Simulation summary

crystal; space group; case; method; result; observed
Gd-Ag compound GdAg2; I4/mmm, #139; structure from r2SCAN relaxation; RPA; formation energy from the elements -0.28 eV per atom; -
NiAs-type PtPb; -; -; optB86b-vdW; formation energy from the elements -0.19 eV per atom; formation enthalpy -69 kJ/mol (give or take 0.034, by direct synthesis calorimetry)
rock-salt TaC; Fm-3m; -; HSE06, corrected for spin-orbit coupling; formation energy from the elements -0.71 eV per atom; formation enthalpy -144.1 kJ/mol (298 K)
BaAl4Se7 (barium aluminum selenide); Pc, #7; -; optB88-vdW; "cell length a 7.700 Å; length of lattice vector b 6.571 Å; lattice constant c 14.788 Å; lattice angle β 121.21 °"; -
LuCo3; R-3m; -; PBE; mean atomic volume 14.1 Å3/atom; -
Y-Au compound YAu3; Pmmn, #59; -; RPBE; mean atomic volume 20.9 Å3/atom; -
cubic SrF2; Fm-3m, #225; structure from r2SCAN relaxation; r2SCAN with independent particles and HSE06's gap, at long wavelengths; "real part of the refractive index 1.46; Δn 0.000"; refractive index 1.438 (at 538 nm)
Nb2CAs MAX phase; P63/mmc; -; optB86b-vdW; "longitudinal sound speed cl 6.94 km/s; shear sound velocity 3.98 km/s; Debye temp. 539 K"; Debye temperature 520 K (211 MAX phase, calorimetric)
LiNiPO4; Pnma, #62; -; vdW-DF3-opt2; formation energy from the elements -1.99 eV per atom; -
L10 FePt; P4/mmm; -; OFR2; mean atomic volume 13.5 Å3/atom; volume 13.80 Å³/atom (diffraction)
geversite (PtSb2); -; -; optB86b-vdW; "single-crystal elastic constant C33 220 GPa; single-crystal elastic constant C44 45.9 GPa; single-crystal elastic constant C66 45.9 GPa"; C44 59 GPa (pyrite, single crystal, 298 K, ultrasonic pulse-echo)
zincblende InSb; -; -; AM05; "G (polycrystalline average) 21.4 GPa; polycrystalline Young's modulus E 54.6 GPa; ν_iso 0.275; single-crystal elastic constant C11 59.5 GPa; single-crystal elastic constant C12 30.9 GPa; single-crystal elastic constant C13 30.9 GPa"; shear modulus 22.1 GPa (isotropic average of measured elastic constants), Young's modulus 61.9 GPa (zincblende, isotropic polycrystal average), Poisson's ratio 0.298 (isotropic average of measured elastic constants), C11 67.2 GPa (ZnS type, single crystal, adiabatic), C12 36.7 GPa (ZnS type, single crystal, adiabatic)